DFT (LDA) gives U2Pt2Sn [P4/mbm] a net magnetization of 0.66 μB per atom.

DFT-HSE06 predicts that the lithium scandium hafnium oxide LiScHf2O6 [R3] (lattice fixed to that of LiScPb2O6) has an electron effective mass m* of 1.64 m₀.

vdW-DF2 gives LiI (lithium iodide) [P63/mmc] a calculated band gap of 4.06 eV. In the lab, LiI (Fm-3m) shows an optical gap of 5.94 eV (lowest exciton peak).

SCAN+rVV10 predicts that Sc4BP2 [I4/mmm] has an atomic volume of 18.5 Å^3/atom.